When Co5PdGeSi5 [Pmm2, no. 25] is calculated with WC (remark: doubtful: it includes the strain energy of another functional's geometry), the formation energy is -0.4 eV/atom.
When CrNaSe2 [R-3m, no. 166] (same cell size and shape as NaCrS2) is calculated with GGA-PBEsol, the lowest optical phonon at the zone centre (negative if imaginary) is 174.2 cm⁻¹.
When MoSSe [P3m1, no. 156] is calculated with PET-OMAD-S+D3(BJ) (machine-learned potential), the volume is 17 Å³/atom.
We ran GGA-PBEsol on a sheet of HfNbS4 (+1% biaxial strain in its plane) and found that its density of states within about 0.2 eV of the Fermi level is 0.403 states/eV per atom, its energy relative to the unstrained cell is 2.053 meV/atom and its mean in-plane stress, positive in tension is 1.040 N/m.
We ran PBE0 on a nanosheet of GeBiInTe4 and found that its theoretical smallest direct gap is 1.695 eV.
When B2 MnNi [Pm-3m, no. 221] (pressure: 20 GPa) is calculated with GGA-PBE, the net magnetic moment is 2.1 μB/atom.
We ran revPBE on a nanosheet of InSbSeTe2 (both in-plane lattice constants changed by +6%) (remark: without LO-TO splitting) and found that its highest zone-center phonon frequency is 148 cm-1.
We ran LDA on Hf2Sn2PtSe10 [P3m1] and found that its volume is 23 Å³/atom.
We ran MACE-MPA-0 (machine-learned potential) on Sn3SiO8 [R-3, no. 148] (+1.6% (0001) biaxial strain) and found that its energy relative to the unstrained cell is 8.259 meV/atom and its mean in-plane stress, positive in tension is 7.702 GPa.
When FeMn9V2O16 [C2/m, no. 12] is calculated with PBE+U, the largest spin moment on one atom is 4.590 μB.
We ran HSE06 on CdMgF4 [Cmmm, no. 65] (+3% (010) biaxial strain) and found that its theoretical smallest direct gap is 6.428 eV.
When Fe3PtNi2 [C2/m] (+3% biaxial strain in the (001) plane) is calculated with revPBE, the density of states within about 0.2 eV of the Fermi level is 0.641 states/eV per atom, the spin polarisation near the Fermi level is -50.95 % and the largest spin moment on one atom is 2.866 μB.
We ran GGA-PBEsol on Bi2O2Se [I4/mmm] (+4.5% uniaxial strain along [001]) and found that its lowest optical phonon at the zone centre (negative if imaginary) is 26.35 cm⁻¹.
As measured, YLiCs2Cl6 (Fm-3m) has a band gap of 7.5 eV (estimate from optical spectroscopy). When elpasolite YLiCs2Cl6 is calculated with PBE0@PBE, the theoretical band gap is 7.3 eV.
We ran GGA-PBEsol on AlRuBi2O6 [Fm-3m, no. 225] and found that its lattice constant a is 7.690 Å, its density is 9.377 g/cm³, its mean distance to the nearest neighbour is 2.057 Å, its shortest distance from O to its first shell of neighbours is 1.880 Å and its longest distance from O to its first shell of neighbours is 1.965 Å.
We ran GGA-PBEsol on CuCo [P-6m2, no. 187] and found that its longitudinal speed of sound in a polycrystal is 5.566 km/s, its transverse speed of sound in a polycrystal is 2.794 km/s and its elastic Debye temperature is 420.7 K.